With PBEsol+D3(BJ), we obtain for ordered Ca₀.₅Ba₀.₅Se (space group R3̄m, #166) a volume of 29 Å³ per atom.

With DFT-r2SCAN, we obtain for intermetallic ScRhCu₂ (space group P4/mmm, #123) a volume of 14 Å³ per atom.

With DFT-HSE06, we obtain for Hf4BN3 (space group Pm-3m) a volume of 12 Å³ per atom.

With DFT-r2SCAN, we obtain for tetragonal scheelite LuNbO₄ a volume of 12 Å³ per atom.

With DFT-PBEsol, we obtain for intermetallic MnCo₂Ga₃ (space group P4/mmm, #123) (biaxially strained by -2.4% in the (110) plane) a volume of 12 Å³ per atom.

Calculations on the barium cadmium bismuth arsenide Ba₄Cd₂BiAs₃ (space group Cm, #8) with r2SCAN+SOC yield a volume of 35 Å³ per atom.

Calculations on TaTiSn2C4 (space group P3m1) with PET-OMat-S (machine-learned potential) yield a volume of 15 Å³ per atom.

With DFT-r2SCAN, we obtain for intermetallic Nb₂FeMn (space group Fm3̄m, #225) a volume of 14 Å³ per atom.

With HISS, we obtain for PdCuAsO (space group P4/nmm, #129) a volume of 17 Å³ per atom.

With DFT-PBEsol, we obtain for Mg₃Cu₃S₄Te₂ (space group P3m1, #156) (at 2 gigapascals) a volume of 21 Å³ per atom.

Calculations on ordered Mg₀.₅Cd₀.₅Se (space group P4̄m2, #115) with PET-OMAD-S+D3(BJ) (machine-learned potential) yield a volume of 26 Å³ per atom.

Calculations on ordered NbAs₀.₂₅P₀.₇₅ (space group C2, #5) (biaxially strained by -1.5% in the (001) plane) with HSE12s yield a volume of 16 Å³ per atom.

With r2SCAN+rVV10, we obtain for intermetallic ZrMoAl₆ (space group P4/mmm, #123) a volume of 16 Å³ per atom.

Calculations on A15 V₃Sn (space group Pm3̄n, #223) with DFT-PBEsol yield a volume of 15 Å³ per atom. Measurements on it find a volume of 15.44 Å³/atom (diffraction).

With DFT-PBEsol, we obtain for ordered SnS₀.₇₅Se₀.₂₅ (space group P4/mmm, #123) a volume of 24 Å³ per atom.

Calculations on ordered V₃W₀.₅Mo₀.₅ (space group P4/mmm, #123) with PET-OMAD-S (machine-learned potential) yield a volume of 14 Å³ per atom.

Calculations on the lithium titanium carbide LiTi₂C (space group R3m, #160) with rMS-RPBEl yield a volume of 16 Å³ per atom.

Calculations on Ba3OS2 (space group P-3m1) with DFT-HSE06 yield a volume of 28 Å³ per atom.

With rVV10, we obtain for ScAlO₂Cl₂ (space group Pmm2, #25) a volume of 17 Å³ per atom.

Calculations on Rb₄H₄TeSSe₂ (space group Cm, #8) with DFT-HSE06 yield a volume of 31 Å³ per atom.

With DFT (LDA), we obtain for the scandium telluride ScTe (space group P6₃/mmc, #194) (at 1.5 gigapascals) a volume of 23 Å³ per atom. Experiment gives ScTe (P63/mmc) at ambient pressure a volume of 24.71 Å³/atom (293 K, diffraction).

Calculations on CaNi₂Si₂N (space group I4/mmm, #139) with MACE-MPA-0 (machine-learned potential) yield a volume of 14 Å³ per atom.

With AM05, we obtain for hcp Ru (space group P6₃/mmc, #194) (-2% strain applied along the [11̄00] axis) a volume of 13 Å³ per atom. As measured, unstrained Ru (P63/mmc) has a volume of 13.55 Å³/atom (diffraction).

With DFT-PBEsol, we obtain for the lithium silver gallium oxide LiAg₂Ga₃O₆ (space group C2/m, #12) a volume of 12 Å³ per atom.